Simulation summary

Crystal; Space group; Case; lab value; Method; Remark; Result
Ga2Al2SbAs3; Amm2; +1.5% uniaxial strain along [010], other dimensions held; -; HSE06 hybrid DFT; -; calculated smallest direct gap 1.083 eV
Sn2STe; P4/mmm; -; -; r2SCAN meta-GGA; -; volume 28.8 Å³/atom
Cs4CdAsP; R3m; -; -; PET-OMat-S+D3(BJ) (machine-learned potential); -; "shear modulus (Hill average) 6.45 GPa; Young's modulus (Hill average) 16.60 GPa; elastic constant C11 22.06 GPa; elastic constant C12 9.13 GPa; elastic constant C13 6.68 GPa; elastic constant C33 28.31 GPa"
rhombohedral antimony tritelluride (Sb2Te3); R-3m; -1% biaxial strain in the (0001) plane; -; PBE+D3(BJ); -; "energy relative to the unstrained cell 1.447 meV/atom; mean in-plane stress, positive in tension -0.733 GPa"
monoclinic Cu3GeO4; Cm; -; -; r²SCAN+rVV10; -; calculated band gap 0.00 eV
PrPd2Sb2; I4/mmm; -; -; r2SCAN meta-GGA; -; magnetic moment 0.47 μB/atom
AgHgI2; -; sheet; -; DFT (PBE); -; density of states within about 0.2 eV of the Fermi level 0.341 states/eV per atom
cubic magnesium thioaluminate (MgAl2S4); Fd-3m; -; MgAl2S4 (Pnma): optical gap 4.33 eV (at 13 K, by optical absorption, on a single crystal); DFT (PBE); -; calculated band gap 2.53 eV
trigonal Al2LaLuO6; P-3m1; +0.75% biaxial strain in the (11-20) plane; -; r2SCAN meta-GGA; -; strain normal to the (11-20) plane -0.961 %
tetragonal Ag2Sc; I4/mmm; -; -; r2SCAN meta-GGA; doubtful: it includes the strain energy of another functional's geometry; formation energy -0.31 eV/atom
hexagonal WC; P-6m2; -0.5% biaxial strain in the (0001) plane; -; DFT (PBE); -; lowest optical phonon at the zone centre (negative if imaginary) 570.6 cm⁻¹
rhombohedral stannic oxide (SnO2); R32; -; SnO2 (rutile, P42/mnm): formation enthalpy -138.8 kcal/mol; PBE+D3(BJ); -; formation energy -1.13 eV/atom
cubic LaAlO3; Pm-3m; -1.5% uniaxial strain along [111]; unstrained LaAlO3 (Pm-3m): volume 11.08 Å³/atom (diffraction); DFT (PBEsol); -; volume 10.6 Å³/atom
orthorhombic MoSi4Ti; F222; -; -; DFT (PBEsol); -; formation energy -0.61 eV/atom
rhombohedral Ga2InN3; R3; -; -; DFT (PBEsol); -; electron effective mass 0.10 m_e
tetragonal CdNaO2; P4/mmm; -; -; MACE-MPA-0 (machine-learned potential); -; bulk modulus 77 GPa
ilmenite-type ZnTiO3; R-3; -; -; mBJ; doubtful; electron effective mass 3.25 m_e
nitratine (nitrate of soda); -; +1.5% biaxial strain in the (0001) plane, other dimensions held; unstrained NaNO3 (R-3c): static permittivity 5.18 (polycrystal, solidified from the melt); DFT (PBEsol); -; static dielectric constant 5.6
Cs2CuBiI6; P4/mmm; -; -; PET-MAD-S 1.6 (machine-learned potential); -; formation energy -1.04 eV/atom
trigonal AgB2C2Li; P-3m1; -; -; PET-OMat-S (machine-learned potential); without LO-TO splitting; highest zone-center phonon 1081 cm-1
rhombohedral Br6CaPd; R-3; -; -; PET-MAD-S 1.6 (machine-learned potential); -; "elastic constant C44 14.76 GPa; Poisson's ratio (Hill average) 0.305; longitudinal speed of sound in a polycrystal 3.116 km/s; transverse speed of sound in a polycrystal 1.651 km/s; elastic Debye temperature 179.3 K"
FeCoO2; P4/mmm; +0.75% biaxial strain in the (001) plane; -; DFT (PBEsol); not the ground state; "density of states within about 0.2 eV of the Fermi level 0.918 states/eV per atom; mean Fermi velocity 1.422 10⁵ m/s; spin polarisation near the Fermi level -75.90 %; largest spin moment on one atom 3.697 μB; energy relative to the unstrained cell 0.926 meV/atom; mean in-plane stress, positive in tension 2.171 GPa"
trigonal Ga5Li18Si3; P3m1; -; -; PET-OMat-S (machine-learned potential); -; lowest optical phonon at the zone centre (negative if imaginary) 34.09 cm⁻¹
monoclinic AlCdClS2; P2/m; at 3 GPa; -; r2SCAN meta-GGA; -; "longest distance from S to its first shell of neighbours 2.501 Å; change in volume -5.774 %"